DFT results

Task: estimate the PBEsol result for PbAl2ZrO6 [I-42m].
Answer: heat of formation -2.68 eV atom⁻¹

Q: What does PBEsol give for TiAl2N3 [No. 59]?
A: The density of states N(E) averaged over approximately EF ± 0.4 eV is 0.166 states/eV per atom.

Task: estimate the PBEsol+D3 result for cadmium(II) telluride ((001) plane strained biaxially by -0.75%).
Answer: mean atomic volume 32.7 Å^3/atom
In the lab, unstrained CdTe (F-43m) shows a volume of 34.01 Å³/atom (diffraction).

Q: What does PET-OMat-S (machine-learned potential) give for ZrTa3Ge4 [No. 25] (remark: doubtful: it relaxed to a cell whose proportions differ from the given one's by over 8%)?
A: The mean atomic volume is 17.7 Å^3/atom.

Q: What does HSE06@PBE give for a sheet of BiSbSeTe2 (+1.6% uniaxial strain in its plane, at right angles to a shortest lattice vector) (remark: doubtful)?
A: The electron affinity (EA) is 4.51 eV.

Task: estimate the GFN1-xTB (tight binding) result for GeSi5 [No. 119].
Answer: G_VRH 44.10 GPa, VRH Young's modulus 112.3 GPa, elastic tensor component C11 148.1 GPa, elastic tensor component C12 38.70 GPa, elastic tensor component C13 61.23 GPa and elastic tensor component C33 124.6 GPa

Task: estimate the PBE+U result for Sr4CrTaO8 [No. 65].
Answer: lattice constant a 5.614 angstrom, length of lattice vector b 12.77 angstrom and c lattice constant 5.608 angstrom

Q: What does vdW-DF-cx give for PbCdS2 [Cm]?
A: The density of states N(E) averaged over approximately EF ± 0.2 eV is 0.080 states/eV per atom.

Task: estimate the PBEsol result for LiCuPO4 [R-3] (remark: not the ground state; doubtful: it includes the strain energy of another functional's geometry).
Answer: heat of formation -1.72 eV atom⁻¹

Q: What does PBE give for W4Cu3 [No. 42]?
A: The mean atomic volume is 14.6 Å^3/atom.

Task: estimate the PBEsol result for Ga2AlN3 [No. 119] (shear strain of +3% between the [100] and [001] directions).
Answer: min. optical phonon freq. at Γ (imag. as negative) 172.9 cm^-1, mean high-frequency relative permittivity 5.416 and isotropically averaged refractive index n(λ → ∞) 2.327

Task: estimate the MACE-MPA-0 (machine-learned potential) result for Ca4Nb2O9 [No. 164].
Answer: heat of formation -2.92 eV atom⁻¹